DFT results

In experiments on TiO2 (Pnma), the volume is 11.43 Å³/atom (diffraction). When ramsdellite-type titanium dioxide is calculated with PBEsol+U, the average volume per atom is 11.7 Å³/atom.
When Al2B2P3Sb (R3m) is calculated with PET-OMAD-S (machine-learned potential), the formation energy per atom is -0.15 eV atom⁻¹.
We ran r2SCAN on rhombohedral Pt3Ag5 (R-3m) and found that its room-temperature resistivity is 5.5 μΩ-cm.
In the lab, Cd2SnO4 (Pbam) shows a volume of 12.51 Å³/atom (diffraction). We ran r2SCAN on Sr2PbO4-type cadmium stannate and found that its average volume per atom is 12.7 Å³/atom.
When Cd2Hg5Te7 (R3m) (on the lattice of Mg2Hg5Te7) is calculated with r2SCAN, the mean nearest-neighbour (NN) spacing is 2.831 Å and the avg. NN distance at the Cd site (4 neighbors) is 2.830 Å.
We ran PET-MAD-S 1.6 (machine-learned potential) on Sn2C (I-4m2) and found that its maximum phonon frequency at Γ (simulation cell) is 636.3 cm^-1.
We ran PBEsol on Al3As2N (Cmc21) (remark: doubtful) and found that its CBM effective mass is 0.33 m₀.
We ran LDA (VWN) on cubic HfRuRhGa (F-43m) (biaxial ε∥ = +4.5%, (001) plane) and found that its density of states within about 0.2 eV of the Fermi energy is 0.205 states/eV per atom and its average band velocity magnitude at EF is 3.723 10⁵ m/s.